DFT results

* triclinic CH2N4 [P1, No. 1]: DFT (LDA) average electron effective mass 1.98 m_e
* orthorhombic CS2 [Pbcn, No. 60], at 6 GPa: r²SCAN+D3(BJ) unit-cell edge length a 5.288 Å, lattice constant b 6.782 Å, lattice parameter c 6.310 Å, theoretical density 2.235 g/cm3, mean nearest-neighbor separation 1.545 Å, average distance from the S site to its first coordination shell 1.545 Å; vs experiment: CS2 (Cmce) at ambient pressure: density 1.554 g/cm³
* Cr2VWN4 [P3m1]: PET-OMat-S (machine-learned potential) c44 57.84 GPa, VRH Poisson's ratio 0.392, longitudinal wave speed c_L in a polycrystal 6.339 km/s, v_t (polycrystal) 2.670 km/s, θ_D^el 411.3 K
* C16H8Br2As2O2 [P21/c]: HSE06+D3 (remark: doubtful: the cells may differ in a second way, such as a distortion that only some of them made, so their differences needn't come from the stated change) calculated band gap 1.2 eV
* tetragonal CoNi5Cu4 [P4/mmm, No. 123]: DFT (LDA) net magnetization 0.3 μ_B/atom
* trigonal V3Mn5Co3Zn [P3m1, No. 156]: DFT-PBEsol mean density of states in a window of roughly ±0.4 eV centred on E_F 1.244 states/eV per atom, spin polarization P close to the Fermi level -2.05 %, maximum spin magnetic moment on a single atom 0.589 μ_B
* monoclinic ZnCdHg4S2Se4 [Cm, No. 8], +4.5% (100) biaxial strain, out-of-plane dimension fixed: DFT-PBEsol strain energy E_s 36.67 meV/atom, ⟨σ_∥⟩ (tension positive) 4.569 GPa
* PdPt2NiGe2 [P3m1], at 1.5 GPa: DFT-PBEsol atomic volume 15 Å3/atom
* cubic Cs2SbF6 [Fm-3m, No. 225]: AM05 (remark: doubtful: it includes the strain energy of another functional's geometry) formation energy from the elements -2.5 eV atom⁻¹
* rhombohedral Mg2ZrSiO6 [R3, No. 146]: DFT-PBEsol average electron effective mass 1.63 m_e
* trigonal PbMgS2 [P3m1, No. 156]: GW (G₀W₀@PBEsol) calculated band gap 1.9 eV
* rhombohedral Y4Ag2ZnGa [R-3m, No. 166]: DFT-PBEsol c33 123.3 GPa, c44 26.74 GPa, VRH Poisson's ratio 0.322, longitudinal wave speed c_L in a polycrystal 4.164 km/s, v_t (polycrystal) 2.133 km/s, θ_D^el 251.5 K
* orthorhombic Cu2TiSeTe2 [Cmc21, No. 36], -0.5% uniaxial strain parallel to [010]: DFT-r2SCAN unit-cell edge length a 12.76 Å, lattice constant b 6.412 Å, lattice parameter c 6.302 Å, theoretical density 6.557 g/cm3, mean nearest-neighbor separation 2.459 Å, min. Te–1NN distance 2.626 Å
* Ba2Sr4N3H3 [C2/m], +1.5% biaxial strain in the (010) plane: HSE03 (remark: doubtful) m_h* (harmonic average over directions) 1.880 m_e
* orthorhombic C3H5Br5NNb [Pna21, No. 33], in the C3H5Cl5NNb lattice: HISS calculated band gap 2.9 eV
* tetragonal CrN [I4/mmm, No. 139]: GAM mean density of states in a window of roughly ±0.4 eV centred on E_F 0.651 states/eV per atom, maximum spin magnetic moment on a single atom 2.778 μ_B; vs experiment: CrN (orthorhombic antiferromagnetic, Pnma): ordered moment 2.36 μB (for Cr, neutron diffraction)
* In2Ga4Te3S3 [Cm]: MACE-MPA-0+D3(BJ) (machine-learned potential) bulk modulus K 27 GPa
* CaIrO3-type Al2O3 [Cmcm, No. 63], at 4.5 GPa: GLLB-SC average electron effective mass 0.42 m_e
* PbVO3 [P21/m]: DFT-PBEsol average Pb-site bond length (7 nearest neighbors) 2.661 Å
* orthorhombic TaS2 [Fmm2, No. 42], in the TaSe2 lattice: rVV10 mean density of states in a window of roughly ±0.2 eV centred on E_F 0.951 states/eV per atom, avg. Fermi velocity v_F 2.044 10⁵ m/s
* triclinic C10H12O8 [P-1, No. 2], at 2 GPa: r²SCAN+D3(BJ) (remark: doubtful) m_h* (harmonic average over directions) 4.414 m_e
* hexagonal HfCo7 [P-6m2, No. 187]: DFT-PBEsol (remark: without LO-TO splitting) highest optical phonon frequency at Γ 276 cm^-1
* SnSTe [P3m1]: PET-OMAD-S (machine-learned potential) (remark: doubtful: it includes the strain energy of another functional's geometry) total energy with respect to the P2/m structure 29.05 meV/atom
* SrNi2In2 [C2/m]: DFT-HSE06 frequency of the lowest Γ-point optical mode (negative values denote imaginary frequencies) 91.14 cm^-1